* I6PRb (C2/m): PBEsol formation enthalpy -0.52 eV per atom
* W2B (I4/mcm): OFR2 mean atomic volume 12.2 A^3/atom [measured: volume = 12.26 Å³/atom (diffraction)]
* AlB2P3 (P3m1), +1.5% uniaxial strain along [0001]: HSE06 calculated minimum direct energy gap 2.176 eV, E_strained − E_unstrained 3.177 meV atom⁻¹, longitudinal stress in uniaxial tension (+) or compression (−) 4.766 GPa
* MnRhTe (F-43m): MACE-MPA-0 (machine-learned potential) formation enthalpy -0.29 eV per atom
* AlBa2Si (Amm2): SevenNet-0 (machine-learned potential) mean atomic volume 34.8 A^3/atom
* Ca3Cu2Mg (P4/mmm), +0.5% (100) biaxial strain: PET-OMat-S (machine-learned potential) lowest optical phonon frequency at Γ (imaginary shown as negative) 66.53 cm-1
* HfZr5C3N3 (P3m1): MACE-MPA-0 (machine-learned potential) (remark: without LO-TO splitting) highest Γ-point phonon frequency 659 cm-1
* InNb8 (Fmmm): PBEsol bulk modulus B 175 GPa
* MoRh5 (P-62m), on the lattice of MoPd5: r2SCAN phonon-limited in-plane resistivity ρab at 300 K 28.31 μΩ-cm, ρc (phonon-limited, 300 K) 17.46 μΩ-cm, EPC constant λ 0.470, mean free path le of conduction electrons at 300 K 4.056 nm
* HfTiMnPd (P4mm): HSE06 C13 136.2 GPa, C33 254.5 GPa, C44 73.99 GPa, ν_VRH 0.319, longitudinal sound speed in the polycrystalline material 5.090 km/s, polycrystalline transverse sound velocity 2.626 km/s
* Al3Ru (Cmcm), in the NiAl3 lattice: r2SCAN density of states N(E) averaged over approximately EF ± 0.2 eV 0.348 states/eV per atom
* CuGaW4 (I422): PBEsol (remark: without LO-TO splitting) highest Γ-point phonon frequency 320 cm-1
* CSc3Si (Pm-3m): BEEF-vdW mean atomic volume 17.3 A^3/atom
* Sn2GeSi9 (P3m1), +2.4% uniaxial strain along [0001], other dimensions held: HSE06 E_strained − E_unstrained 7.522 meV atom⁻¹, longitudinal stress in uniaxial tension (+) or compression (−) 4.362 GPa
* TiHfAu (P-3m1), on the lattice of TiNbAu: vdW-DF-cx density of states N(E) averaged over approximately EF ± 0.2 eV 1.078 states/eV per atom
* AlB2N2P (I-4m2), -1.5% uniaxial strain along [001]: r2SCAN cell length a 2.992 Å, c lattice constant 12.44 Å, density 3.207 g/cc, average nearest-neighbour interatomic distance 1.771 Å, shortest B–neighbor distance in the first coordination shell 1.719 Å, maximum distance from B to its first-shell neighbors 1.901 Å
* GeLaRu (P63/mmc): PBEsol ρλ figure of merit for c-axis transport 17.86 10⁻¹⁶ Ω m²
* Al2NiPt (I-4m2): HSE06 formation enthalpy -0.89 eV per atom
* Cd2HgSe3 (Cc), -1.5% (001) biaxial strain: HSE06 mean atomic volume 28.7 A^3/atom
* Al3Ti2W (Cmmm): PET-MAD-S 1.6 (machine-learned potential) Voigt–Reuss–Hill shear modulus 66.68 GPa, Hill Young's modulus EH 170.4 GPa, ν_VRH 0.278, longitudinal sound speed in the polycrystalline material 5.839 km/s, polycrystalline transverse sound velocity 3.238 km/s, Debye temperature ΘD from the average sound velocity 428.9 K
* BaNiF6 (R-3): HSE06 calculated minimum direct energy gap 4.295 eV
* HfO4Si (I41/amd), at p = 15 GPa: r2SCAN mean atomic volume 10.1 A^3/atom [measured: HfO4Si (I41/amd) at ambient pressure: volume = 10.73 Å³/atom (diffraction)]
* Ag2ZnSnS4 (I-42m), +0.5% biaxial strain in the (110) plane: PET-OMAD-S (machine-learned potential) lowest optical phonon frequency at Γ (imaginary shown as negative) 49.85 cm-1
* N (Cmcm): HSE06+D3 b-axis lattice constant 6.166 Å, c lattice constant 5.900 Å, density 1.092 g/cc, average nearest-neighbour interatomic distance 1.102 Å, shortest N–neighbor distance in the first coordination shell 1.102 Å, maximum distance from N to its first-shell neighbors 1.102 Å [measured: N2 (cubic, Pa-3): density = 1.03 g/cm³ (20 K)]
* ordered SrSe0.5Te0.5 (R-3m): PBEsol (remark: without LO-TO splitting) highest Γ-point phonon frequency 157 cm-1
* As2SnZn (R3m): r²SCAN+D3(BJ) (remark: doubtful: it includes the strain energy of another functional's geometry) total energy with respect to the I-42d structure 42.06 meV atom⁻¹
* ordered Mg0.2Cd0.8Se (R3m), +1.2% (0001) biaxial strain: HSE06 calculated minimum direct energy gap 1.704 eV, E_strained − E_unstrained 2.228 meV atom⁻¹, average in-plane normal stress (+ tensile, − compressive) 1.036 GPa
* Sr2ZnSbBi (Pmmn): PET-OMAD-S+D3(BJ) (machine-learned potential) mean atomic volume 30.0 A^3/atom
* C6MoNbTa4 (P3m1): optB86b-vdW density of states N(E) averaged over approximately EF ± 0.4 eV 0.389 states/eV per atom
* HHgSbSi (P3m1): MN15-L (remark: doubtful) mh* (harmonic average over directions) 0.302 m_0
* Ag2O4Rb2Th (C2/m): r²SCAN+D4 formation enthalpy -1.88 eV per atom
* In2LiPt (Fm-3m): LDA mean atomic volume 16.7 A^3/atom